formula & symmetry & experiment & method & remark & result \\
\hline
orthorhombic VIrO$_{5}$ & Pnma, #62 & - & r²SCAN+U & the magnetic order is undecided & site magnetic moment (max.) 0.21 Bohr magnetons; magnetisation μ$_{0M}$ 0.00 T; magnitude of the spin polarisation P at the Fermi energy 0.00 %; magnetic energy difference ΔE = E$_{other}$ − E$_{FM}$ (lowest-energy other order) -3 meV per magnetic atom \\
monoclinic MnSnP$_{2}$O$_{8}$ & P2$_{1}$/m, #11 & - & r²SCAN+U & - & site magnetic moment (max.) 4.17 Bohr magnetons; magnetisation μ$_{0M}$ 0.00 T; magnetic energy difference ΔE = E$_{other}$ − E$_{FM}$ (lowest-energy other order) -3 meV per magnetic atom \\
rhombohedral AlFeLa$_{2}$O$_{6}$ & R$\bar{3}$, #148 & - & r²SCAN+U & - & site magnetic moment (max.) 4.00 Bohr magnetons; magnetisation μ$_{0M}$ 0.00 T; magnetic energy difference ΔE = E$_{other}$ − E$_{FM}$ (lowest-energy other order) -12 meV per magnetic atom \\
Mn2CrI4Br2 & C2/m & - & r2SCAN meta-GGA & - & site magnetic moment (max.) 4.48 Bohr magnetons; magnetisation μ$_{0M}$ 0.00 T; magnetic energy difference ΔE = E$_{other}$ − E$_{FM}$ (lowest-energy other order) -4 meV per magnetic atom \\
cubic AlMg$_{6}$O$_{8}$ & Fm$\bar{3}$m, #225 & - & r²SCAN+rVV10 & the magnetic order is undecided & site magnetic moment (max.) 0.13 Bohr magnetons; magnetisation μ$_{0M}$ 0.08 T; magnitude of the spin polarisation P at the Fermi energy 71 %; magnetic energy difference ΔE = E$_{other}$ − E$_{FM}$ (lowest-energy other order) 2 meV per magnetic atom \\
SrRu2O6 & P-31m & ordered moment 1.34 μB (for Ru, 40 K, neutron powder diffraction) & r2SCAN meta-GGA & - & site magnetic moment (max.) 1.41 Bohr magnetons; magnetisation μ$_{0M}$ 0.00 T; magnetic energy difference ΔE = E$_{other}$ − E$_{FM}$ (lowest-energy other order) -207 meV per magnetic atom \\
monoclinic CoMnSi$_{2}$ & P2$_{1}$, #4 & - & r2SCAN meta-GGA & - & site magnetic moment (max.) 1.79 Bohr magnetons; magnetisation μ$_{0M}$ 0.54 T; magnitude of the spin polarisation P at the Fermi energy 68 %; magnetic energy difference ΔE = E$_{other}$ − E$_{FM}$ (lowest-energy other order) 17 meV per magnetic atom \\
orthorhombic Mn$_{2}$Li$_{2}$Si$_{2}$O$_{7}$ & Ama2, #40 & - & r²SCAN+U+rVV10 & - & site magnetic moment (max.) 4.28 Bohr magnetons; magnetisation μ$_{0M}$ 0.00 T; magnetic energy difference ΔE = E$_{other}$ − E$_{FM}$ (lowest-energy other order) -3 meV per magnetic atom \\
rhombohedral RhSr$_{4}$O$_{6}$ & R$\bar{3}$c, #167 & ordered moment 0.66 μB (for Rh, at 3 K, by neutron diffraction, on a polycrystal) & r2SCAN meta-GGA & the magnetic order is undecided & site magnetic moment (max.) 0.52 Bohr magnetons; magnetisation μ$_{0M}$ 0.07 T; magnetic energy difference ΔE = E$_{other}$ − E$_{FM}$ (lowest-energy other order) 0.0 meV per magnetic atom \\
antiperovskite CuNi$_{3}$N & - & - & r2SCAN meta-GGA & - & site magnetic moment (max.) 0.31 Bohr magnetons; magnetisation μ$_{0M}$ 0.23 T; magnitude of the spin polarisation P at the Fermi energy 43 %; magnetic energy difference ΔE = E$_{other}$ − E$_{FM}$ (lowest-energy other order) 9 meV per magnetic atom \\
cubic PdNa$_{6}$F$_{8}$ & Fm$\bar{3}$m, #225 & - & HSE06 hybrid DFT & the magnetic order is undecided & site magnetic moment (max.) 1.43 Bohr magnetons; magnetisation μ$_{0M}$ 0.00 T; magnetic energy difference ΔE = E$_{other}$ − E$_{FM}$ (lowest-energy other order) -1 meV per magnetic atom \\
triclinic K$_{4}$Fe(P$_{3}$O$_{9}$)$_{2}$·4H$_{2}$O & P$\bar{1}$, #2 & - & r²SCAN+U & the magnetic order is undecided & site magnetic moment (max.) 3.48 Bohr magnetons; magnetisation μ$_{0M}$ 0.09 T; magnetic energy difference ΔE = E$_{other}$ − E$_{FM}$ (lowest-energy other order) 0.0 meV per magnetic atom \\
orthorhombic AlTi$_{3}$O & Cmcm, #63 & - & r2SCAN meta-GGA & the magnetic order is undecided & site magnetic moment (max.) 0.27 Bohr magnetons; magnetisation μ$_{0M}$ 0.00 T; magnitude of the spin polarisation P at the Fermi energy 0.00 %; magnetic energy difference ΔE = E$_{other}$ − E$_{FM}$ (lowest-energy other order) -2 meV per magnetic atom \\
VCr & Pm-3m & - & r2SCAN meta-GGA & - & site magnetic moment (max.) 1.69 Bohr magnetons; magnetisation μ$_{0M}$ 0.33 T; magnitude of the spin polarisation P at the Fermi energy 66 % \\
GdTeBr & Pmmn & - & r2SCAN meta-GGA & - & site magnetic moment (max.) 6.98 Bohr magnetons; magnetisation μ$_{0M}$ 0.00 T; magnetic energy difference ΔE = E$_{other}$ − E$_{FM}$ (lowest-energy other order) -5 meV per magnetic atom \\
monoclinic Ta$_{2}$NiMg$_{2}$O$_{8}$ & C2/c, #15 & - & r²SCAN+U & the magnetic order is undecided & site magnetic moment (max.) 1.72 Bohr magnetons; magnetisation μ$_{0M}$ 0.16 T; magnetic energy difference ΔE = E$_{other}$ − E$_{FM}$ (lowest-energy other order) 0.0 meV per magnetic atom \\
cubic Ti$_{2}$MnO$_{4}$ & - & - & r2SCAN meta-GGA & - & site magnetic moment (max.) 3.87 Bohr magnetons; magnetisation μ$_{0M}$ 0.45 T; magnetic energy difference ΔE = E$_{other}$ − E$_{FM}$ (lowest-energy other order) 13 meV per magnetic atom \\
CsCl-type GaCo & - & - & r2SCAN meta-GGA & - & site magnetic moment (max.) 0.72 Bohr magnetons; magnetisation μ$_{0M}$ 0.00 T; magnitude of the spin polarisation P at the Fermi energy 0.00 %; magnetic energy difference ΔE = E$_{other}$ − E$_{FM}$ (lowest-energy other order) -39 meV per magnetic atom \\
orthorhombic CrAlMgS$_{4}$ & Imma, #74 & - & r²SCAN+rVV10 & - & site magnetic moment (max.) 2.77 Bohr magnetons; magnetisation μ$_{0M}$ 0.00 T; magnetic energy difference ΔE = E$_{other}$ − E$_{FM}$ (lowest-energy other order) -7 meV per magnetic atom \\
tetragonal CuLu$_{2}$O$_{4}$ & I4/mmm, #139 & - & r²SCAN+U & - & site magnetic moment (max.) 0.57 Bohr magnetons; magnetisation μ$_{0M}$ 0.00 T; magnetic energy difference ΔE = E$_{other}$ − E$_{FM}$ (lowest-energy other order) -176 meV per magnetic atom \\
cubic InCo$_{4}$O$_{8}$ & F$\bar{4}$3m, #216 & - & r²SCAN+U & the magnetic order is undecided & site magnetic moment (max.) 1.25 Bohr magnetons; magnetisation μ$_{0M}$ 0.09 T; magnetic energy difference ΔE = E$_{other}$ − E$_{FM}$ (lowest-energy other order) 0.0 meV per magnetic atom \\
monoclinic AlV$_{8}$C$_{4}$ & C2/m, #12 & - & r2SCAN meta-GGA & the magnetic order is undecided & site magnetic moment (max.) 0.16 Bohr magnetons; magnetisation μ$_{0M}$ 0.05 T; magnitude of the spin polarisation P at the Fermi energy 18 %; magnetic energy difference ΔE = E$_{other}$ − E$_{FM}$ (lowest-energy other order) 1 meV per magnetic atom \\
triclinic CuMg$_{4}$O$_{10}$As$_{2}$ & P$\bar{1}$, #2 & - & r²SCAN+U & - & site magnetic moment (max.) 0.70 Bohr magnetons; magnetisation μ$_{0M}$ 0.00 T; magnetic energy difference ΔE = E$_{other}$ − E$_{FM}$ (lowest-energy other order) -2 meV per magnetic atom \\
orthorhombic Co$_{4}$La$_{3}$Si$_{4}$ & Immm, #71 & - & r2SCAN meta-GGA & - & site magnetic moment (max.) 1.15 Bohr magnetons; magnetisation μ$_{0M}$ 0.00 T; magnitude of the spin polarisation P at the Fermi energy 0.00 % \\
monoclinic EuB$_{2}$S$_{4}$ & P2$_{1}$/c, #14 & - & r2SCAN meta-GGA & - & site magnetic moment (max.) 6.87 Bohr magnetons; magnetisation μ$_{0M}$ 0.63 T; magnetic energy difference ΔE = E$_{other}$ − E$_{FM}$ (lowest-energy other order) 1 meV per magnetic atom \\
orthorhombic Ga$_{3}$CoV$_{12}$ & Pmmm, #47 & - & r2SCAN meta-GGA & - & site magnetic moment (max.) 0.61 Bohr magnetons; magnetisation μ$_{0M}$ 0.00 T; magnitude of the spin polarisation P at the Fermi energy 0.00 %; magnetic energy difference ΔE = E$_{other}$ − E$_{FM}$ (lowest-energy other order) -5 meV per magnetic atom \\
rhombohedral CoBaF$_{6}$ & R$\bar{3}$m, #166 & - & r²SCAN+U & - & site magnetic moment (max.) 0.90 Bohr magnetons; magnetisation μ$_{0M}$ 0.00 T; magnetic energy difference ΔE = E$_{other}$ − E$_{FM}$ (lowest-energy other order) -1 meV per magnetic atom \\
monoclinic V$_{3}$BaO$_{8}$ & P2$_{1}$/m, #11 & - & r2SCAN meta-GGA & - & site magnetic moment (max.) 0.63 Bohr magnetons; magnetisation μ$_{0M}$ 0.00 T; magnetic energy difference ΔE = E$_{other}$ − E$_{FM}$ (lowest-energy other order) -4 meV per magnetic atom \\
Hf3MnCo8 & R3m & - & r2SCAN meta-GGA & - & site magnetic moment (max.) 3.78 Bohr magnetons; magnetisation μ$_{0M}$ 0.98 T; magnitude of the spin polarisation P at the Fermi energy 50 %; magnetic energy difference ΔE = E$_{other}$ − E$_{FM}$ (lowest-energy other order) 25 meV per magnetic atom \\
monoclinic V$_{2}$HoCaO$_{6}$ & P2$_{1}$, #4 & - & r²SCAN+U & 4f moments left out; the magnetic order is undecided & site magnetic moment (max.) 1.39 Bohr magnetons; magnetisation μ$_{0M}$ 0.32 T; magnetic energy difference ΔE = E$_{other}$ − E$_{FM}$ (lowest-energy other order) 2 meV per magnetic atom \\
hexagonal IrCo$_{5}$ & P$\bar{6}$2m, #189 & - & r2SCAN meta-GGA & - & site magnetic moment (max.) 1.97 Bohr magnetons; magnetisation μ$_{0M}$ 1.66 T; magnitude of the spin polarisation P at the Fermi energy 64 %; magnetic energy difference ΔE = E$_{other}$ − E$_{FM}$ (lowest-energy other order) 137 meV per magnetic atom \\
MgInCrS4 & Imma & - & r2SCAN meta-GGA & - & site magnetic moment (max.) 2.79 Bohr magnetons; magnetisation μ$_{0M}$ 0.00 T; magnetic energy difference ΔE = E$_{other}$ − E$_{FM}$ (lowest-energy other order) -9 meV per magnetic atom \\